Sr4Hf3O10 (space group I4/mmm) / DD-r2SCANH with spin-orbit coupling / lowest direct band-to-band transition energy minus band gap in DD-r2SCANH: 0.16 eV
TlLa12Ag3Ge4S28 (space group P3), (10-11) face / r2SCAN meta-GGA (remark: may be polar) / surface energy: 0.6 J m-2
TlBa8Ag7Te8F8 (space group I-4m2) / r2SCAN+rVV10 / formation energy per atom: -2.2 eV atom⁻¹
Bi2WO6 (space group C2/m) / r2SCAN meta-GGA / mass per unit volume: 9.31 g cm⁻³ / ΔE vs. competing phases: 22 meV per atom / E_coh: 5.11 eV atom⁻¹; vs observed: Bi2WO6 (Pca21): density = 9.5 g/cm³
LaPd2Sb2 (space group P4/nmm), (112) face / r2SCAN meta-GGA / surface energy: 0.7 J m-2
Cu2Ga2Te3S (space group C2) / HSE06 hybrid DFT / mean atomic volume: 25 Å³/atom
Ca6Cu2Sn7 (space group C2/m) / r2SCAN meta-GGA / mean atomic volume: 27 Å³/atom; vs observed: volume = 26.78 Å³/atom (293 K, diffraction)
Ag16Sn7WTe8S16 (space group Fmm2), (111) face / r2SCAN meta-GGA (remark: may be polar) / surface energy: 0.3 J m-2
Ba8W7N24S (space group P1), (111) face / r2SCAN meta-GGA / surface energy: 0.6 J m-2
ε-VO(PO4) (space group Cc) / the study of doping limits (r2SCAN, against HSE06's band edges) / n-type dopability limit below the conduction-band minimum (CBM): -1.05 eV / p-type Fermi-level pinning energy above the valence-band maximum: 1.84 eV / lesser of the p-type doping limit above EV and the n-type doping limit below EC: -1.05 eV
Ac3Au11 (space group Immm) / r2SCAN+rVV10 / mean atomic volume: 23 Å³/atom
La2CuInS5 (space group Pnma) / HSE06 hybrid DFT / calculated Eg (direct): 1.87 eV / calculated band-gap energy (incl. SOC): 1.84 eV